DFT results

Formula; Space group; System; Method; Remark; Result; experiment
Sc3B5As8; Pm; Se substituting for As (site 8 of 8), 1 in 16; GGA-PBE; -; electronic DOS in a window of about ±0.4 eV centered on the Fermi energy 0.285 states/eV per atom; -
V₃Ga; Cmmm; -; RPBE+SOC; -; "electronic DOS in a window of about ±0.2 eV centered on the Fermi energy 1.146 states/eV per atom; mean magnitude of the group velocity on the Fermi surface 2.790 10⁵ m/s"; -
Hf2Ti3N5; C2/m; Zr substituting for Hf, 25% Zr; LAK; -; electronic DOS in a window of about ±0.4 eV centered on the Fermi energy 0.381 states/eV per atom; -
In₆PAs₃Sb₂; Cm; cadmium at the indium position (site 2 of 6), 1 in 12; GGA-PBEsol; doubtful; substitution energy E_sub 0.18 eV; -
ordered Pd₃Zn₀.₅Hg₀.₅; P6̄m2; -; MS2; doubtful; electronic DOS in a window of about ±0.4 eV centered on the Fermi energy 0.798 states/eV per atom; -
ordered CdSe₀.₅Te₀.₅; P3m1; (112̄0)-oriented surface, 8.9 Å film; GGA-PBEsol; -; E_vac − E_VBM 5.59 eV; -
Ti₂CN; Pmm2; neutral nitrogen self-interstitial, 32-atom cell; LDA; -; electronic DOS in a window of about ±0.4 eV centered on the Fermi energy 0.594 states/eV per atom; -
zinc-blende BeSe; -; arsenic at the selenium position, 1 in 27; optB86b-vdW; doubtful: it includes the strain energy of another functional's geometry; substitution energy E_sub 2.53 eV; -
hieratite (K₂SiF₆); -; neutral fluorine vacancy, 36-atom cell; GGA-PBE; -; "net spin magnetization integrated over the cell 1 Bohr magnetons; maximum atom-resolved spin moment 0.095 Bohr magnetons"; -
AlIn₅Te₃Se₃; -; 2D slab; LAK; doubtful; electron affinity χ 3.66 eV; -
Zn3CdTe4; P-43m; -; PET-OMAD-S (machine-learned potential); -; V/N 29.5 Å3/atom; -
CoNi₃Si₈; Cmmm; neutral silicon vacancy (next to 4 Ni), 24-atom cell, from the pure elements; GGA-PBEsol; -; ΔEf 1.57 eV; -
LaSi2TaO8; I-4m2; -; r2SCAN+D3(BJ)-ATM; -; "hole eff. mass (directional harmonic avg.) 1.239 m0; G_VRH 73.86 GPa; Young's modulus (Voigt–Reuss–Hill average) 197.5 GPa; elastic stiffness coefficient c11 371.8 GPa; elastic stiffness coefficient c12 52.95 GPa; elastic stiffness coefficient c13 133.1 GPa"; -
Mg₃H₂Cl₄; -; thin (100)-oriented layer, about 7 Å thick (on the ordered crystal's own axes), with I for the outermost Cl; PBE+D3(BJ); -; electron affinity χ 3.19 eV; -
ordered NiGe₀.₂₅Si₀.₇₅; Pm; -; GGA-PBE; doubtful: it includes the strain energy of another functional's geometry; ΔEf -0.43 eV/atom; -
LaCuOTe; P4/nmm; -; GGA-PBE; -; "lattice parameter a 4.189 Å; unit-cell parameter c 9.430 Å"; a = 4.181, c = 9.342 Å (Rietveld refinement of powder diffraction)